Simulation summary

When tetragonal perovskite PbVO3 (temperature: 300) is calculated with Boltzmann equation in PET-OMat, on a structure that the potential relaxed and DFT didn't (remark: without scattering by spins), the bb component of the lattice thermal conductivity tensor at room temperature (BTE with MLIP force constants) is 8.02 W m-1 K-1 and the κL along c at room temperature (MLIP-BTE) is 3.39 W m-1 K-1.
When Pb7GeO16 (Immm) is calculated with HSEsol, the cell volume per atom is 12.9 Å3/atom.
We ran Boltzmann equation in r²SCAN+rVV10 on ZnSnSbAs (Cc) and found that its fraction of the phonon thermal conductivity carried by interband tunneling at room temperature (r2SCAN BTE) is 0.81 %, its max-to-min anisotropy ratio of the phonon thermal conductivity at room temperature from r²SCAN BTE calculations is 1.11, its minimum principal component of κph(300 K) from the BTE at the r²SCAN level is 11.43 W m-1 K-1, its mean relative spectral width of the phonon modes at room temperature from Boltzmann transport theory at the r²SCAN level is 1.03 % and its average lattice thermal conductivity at room temperature (r2SCAN+rVV10) is 12.0 W m-1 K-1.
When CuHg2Se3 (Imm2) is calculated with r²SCAN, the net magnetic moment μ is 0.00 μ_B/atom.
We ran r²SCAN on corundum-type lutetium sulfide and found that its conduction-band density of states effective mass is 6.18 m0, its density of states effective mass of holes mdh is 1.17 m0, its minimum CB to CB+1 separation ΔE_min around the CBM is 0.00 eV, its smallest principal value of the conduction-band effective mass tensor is 0.78 m0, its maximum directional electron effective mass is 2.14 m0 and its abs(Ec↑ − Ec↓) is 0.00 eV.
When Nb3Se2 (I4/mmm) is calculated with vdW-DF-cx, the net magnetic moment μ is 0.00 μ_B/atom.
We ran r²SCAN on Gd2Cu2As3O (P2_1/m) and found that its modulus of rigidity (G) is 45 GPa and its Young's modulus of elasticity is 115 GPa.
We ran HSE on CdSiP2 (I-42d) and found that its computed Eg (direct) is 2.02 eV, its bandgap calculated with spin–orbit coupling (SOC) is 2.02 eV, its mass per unit volume is 3.96 g/cc and its E_compound − E_competing phases is -102 meV/atom. Experiment gives it a smallest direct gap of 2.71 eV (chalcopyrite, 90 K, thermoreflectance), a band gap of 2.1 eV (chalcopyrite, 77 K, pseudodirect) and a density of 4 g/cm³ (chalcopyrite).
We ran r²SCAN0 on CaHgO2 (R-3m) and found that its heat of formation is -1.89 eV per atom.
When Sm3AuO6 (P-1) is calculated with HSE, the cell volume per atom is 14.4 Å3/atom. Experimentally, Sm3AuO6 (P-1) has a volume of 14.46 Å³/atom (diffraction).
We ran r²SCAN on FeCo5 (Cmmm) and found that its cell volume per atom is 11.0 Å3/atom.
We ran GGA-PBEsol on Nd2Co3Al9 (Cmcm) and found that its mass per unit volume is 5.27 g/cc, its E_compound − E_competing phases is 4 meV/atom and its density of states at the Fermi energy is 0.49 per eV per atom.
When Heusler TbCu2In is calculated with r²SCAN+rVV10, the avg. imaginary dielectric constant from band-to-band transitions (800–2500 nm) is 22.2, the volume-normalized absorption cross-section of a small spherical particle in water, averaged over λ = 700–1350 nm is 7.0 μm² per μm³ and the volume-normalized absorption cross-section of a small spherical particle in water, averaged over λ = 400–700 nm is 16.8 μm² per μm³.
When Zr3WN6 (Ia-3) is calculated with HSE, the computed energy band gap is 1.87 eV.
When KGa3 (I-4m2) is calculated with HSE, the computed Eg (direct) is 0.68 eV.
We ran linear response in r²SCAN on Ag4Ga (P21/m) (spin-orbit: if heavy) and found that its λep is 0.39.
We ran r²SCAN on Th3Cd2C (P4_132) and found that its heat of formation is -0.22 eV per atom.
We ran r²SCAN+rVV10 on LaSbTe (Pnma) and found that its net magnetic moment μ is 0.00 μ_B/atom.
When Ti2Si2O7 (C2/m) is calculated with r²SCAN+rVV10, the cell volume per atom is 11.0 Å3/atom.
When Pd6Au3In (P2_1/m) is calculated with r²SCAN, the modulus of rigidity (G) is 35 GPa and the Young's modulus of elasticity is 99 GPa.
When P2-sodium cobalt oxide is calculated with r²SCANh, the cell volume per atom is 9.2 Å3/atom.
When magnesium orthogermanate (Fd-3m) (temperature: 300) is calculated with HSE, the κL along the highest-κL direction (BTE, HSE06, 300 K) is 31.18 W m-1 K-1, the average isotopically pure lattice thermal conductivity at room temperature (BTE, HSE06) is 32.39 W m-1 K-1, the Γ_4ph/Γ_total of heat-carrying modes (300 K, BTE, HSE06) is 2.6 %, the cutoff MFP giving half of the total lattice thermal conductivity at room temperature by the BTE with the HSE06 hybrid functional is 110.5 nm, the a-axis lattice thermal conductivity at room temperature (BTE, HSE06) is 31.18 W m-1 K-1 and the lattice contribution to the thermal conductivity along b at room temperature (Boltzmann transport, HSE06 hybrid functional) is 31.18 W m-1 K-1.
We ran r²SCAN on Zr2Ta2C3(201) surface (C2/m) and found that its E_surf is 2.48 J/m2.
When Mg2Te3O8 (C2/c) is calculated with Boltzmann equation in r²SCAN, the fraction of the phonon thermal conductivity carried by interband tunneling at room temperature (r2SCAN BTE) is 12.94 %, the max-to-min anisotropy ratio of the phonon thermal conductivity at room temperature from r²SCAN BTE calculations is 1.42, the lowest directional κL at room temperature (r2SCAN) is 2.79 W m-1 K-1, the mean relative spectral width of the phonon modes at room temperature from Boltzmann transport theory at the r²SCAN level is 2.32 % and the BTE-calculated mean phonon thermal conductivity κph at room temperature using the r²SCAN functional is 3.23 W m-1 K-1.